Computed values

We ran PET-OMat-S (machine-learned potential) on Ba2SbTaO6 [R-3] (at 6 GPa) and found that its volume is 15.1 Å³/atom.
When L12 ZrIr$_3$ [Pm-3m] is calculated with SevenNet-l3i5 (machine-learned potential), the volume is 15.8 Å³/atom. Experiment gives it a volume of 15.29 Å³/atom (diffraction).
When YFe$_2$S$_6$ [P-31m] is calculated with DFT-PBEsol, the volume is 17.3 Å³/atom.
We ran DFT (LDA) on Ca$_2$Rh$_3$Pt [R-3m] (under 2.5 GPa) and found that its volume is 16.7 Å³/atom.
When GaPbBi$_2$ [Fm-3m] is calculated with HSE12s+SOC, the volume is 29.5 Å³/atom.
When C$_{12}$H$_8$N$_2$O$_4$ [P-1] is calculated with rVV10, the volume is 9.3 Å³/atom. In the lab, it shows a volume of 9.78 Å³/atom (298 K, diffraction).
When SrLa$_2$TiO$_6$ [R-3] is calculated with SevenNet-l3i5 (machine-learned potential), the volume is 15.1 Å³/atom.
When WCl$_6$ (tungsten hexachloride) [R-3] (under 1.5 GPa) is calculated with r2SCAN+D3(BJ), the volume is 23.3 Å³/atom. Measurements on WCl6 (R-3) at ambient pressure find a volume of 25.50 Å³/atom (diffraction).
We ran rVV10 on FeCo4Pd [P6/mmm] and found that its volume is 12.2 Å³/atom.
We ran HSE06+D3(BJ) on C$_4$H$_8$I$_4$Sn [P-42$_1$c] and found that its volume is 18.0 Å³/atom. When it is measured, the volume is 19.25 Å³/atom (298 K, diffraction).
We ran DFT-r2SCAN on Pt4Ni3PdAu4In4 [I4mm] and found that its volume is 16.0 Å³/atom.
We ran DFT-PBEsol on HfTiFe$_3$Sb$_2$ [P1] and found that its volume is 15.2 Å³/atom.
When HfMnPtRh [F-43m] is calculated with DFT-PBEsol, the volume is 15.7 Å³/atom.
We ran PET-OMAD-S (machine-learned potential) on YAu$_2$Zn$_5$ [Immm] ((001) plane strained biaxially by +1.5%) and found that its volume is 17.5 Å³/atom.
When Na$_2$ScH$_5$ [P4/mmm] is calculated with AM05, the volume is 16.2 Å³/atom.
When K$_2$TcF$_6$ (potassium hexafluorotechnetate(IV)) [P-3m1] is calculated with PET-MAD-S 1.6 (machine-learned potential), the volume is 14.5 Å³/atom. In the lab, K2TcF6 (P-3m1) shows a volume of 14.91 Å³/atom (213 K, diffraction).